Calculated properties

Task: estimate the HSE12 result for the (001) surface of MnAl2Ge (Cmcm) (15.7 Å film) (remark: doubtful).
Answer: work function 4.1 eV

Q: What does PET-OMat-S (machine-learned potential) give for Sc2Au3In (P-3m1) (remark: without LO-TO splitting)?
A: The top optical phonon is 219 cm-1.

Q: What does MACE-MPA-0 (machine-learned potential) give for ZrSnS4 (No. 74)?
A: The energy of formation is -0.9 eV/atom.

Task: estimate the HSE06 result for neutral P(Al) (site 5 of 5) in GaAl5P3As3 (No. 25) (24-atom cell, from the pure elements) (remark: doubtful: it includes the strain energy of another functional's geometry).
Answer: defect formation energy 3.3 eV

Task: estimate the HSE06 result for a (10-10) slab of Mg6PtGa2 (No. 189) (13.4 Å film).
Answer: work function 3.8 eV

Task: estimate the HSE06 result for neutral v(S) (site 8 of 8) in ordered Mg0.25Zn0.75S (No. 156) (48-atom cell).
Answer: theoretical widest gap near the Fermi level 2.796 eV and theoretical gap between filled and empty levels 2.796 eV
Measurements on Mg0.25Zn0.75S (alloy, P63mc) find a band gap of 3.95 eV (film, 300 K, optical transmission).

Task: estimate the LDA result for a (110)-oriented film of Sc4Ru3Si (about 9 Å thick (on the ordered crystal's own axes)).
Answer: density of states within about 0.2 eV of the Fermi level 0.817 states/eV per atom

Q: What does LDA give for a 2D slab of AlSCl (No. 156) (3 layers) (remark: doubtful)?
A: The electron affinity is 7.2 eV.

Q: What does HSE06 give for a neutral Rb vacancy (site 2 of 2) in Rb2Li4SbBi (Pmm2) (32-atom cell) (remark: doubtful)?
A: The net spin moment of the cell is 0.500 μB and the largest spin moment on one atom is 0.053 μB.

Task: estimate the r2SCAN result for Fe3CoSn4 (No. 229) (remark: not the ground state).
Answer: density of states within about 0.4 eV of the Fermi level 0.907 states/eV per atom, spin polarisation near the Fermi level -61.55 % and largest spin moment on one atom 1.830 μB

Task: estimate the WC result for neutral v(Ba) (9-fold site) in Ba3Ti2S7 (No. 139) (24-atom cell).
Answer: theoretical gap between filled and empty levels 0.000 eV

Task: estimate the MACE-MPA-0 (machine-learned potential) result for Ba2Sb2As3P (No. 1).
Answer: shear modulus (Hill average) 14.74 GPa, Young's modulus (Hill average) 38.04 GPa, highest zone-centre vibration of the computed cell 257.8 cm⁻¹, energy of mixing from BaSbAs2 and BaSbP2 in the C2/m structure 7.514 meV/atom, Poisson's ratio (Hill average) 0.291 and longitudinal speed of sound in a polycrystal 3.070 km/s

Task: estimate the OFR2 result for Pd(Ag) (next to 5 Ag and 7 Al) in Ag4Al5 (No. 12) (1 in 12).
Answer: density of states within about 0.4 eV of the Fermi level 0.304 states/eV per atom

Q: What does HSEsol give for ordered Hf0.5Zr0.5Se3 (No. 2) (remark: doubtful: it includes the strain energy of another functional's geometry)?
A: The energy of mixing from HfSe3 and ZrSe3 in the P21/m structure is -0.031 meV/atom.

Task: estimate the r2SCAN result for neutral antisite vanadium on the Ti sublattice in Ta3TiVC5 (No. 160) (40-atom cell).
Answer: mean outward shift of the defect site's first shell of neighbours -0.017 Å and largest shift of a host atom 0.098 Å

Task: estimate the r2SCAN result for Ga2AlP3 (No. 9).
Answer: lattice constant a 6.689 Å, lattice constant b 11.59 Å and lattice constant c 6.689 Å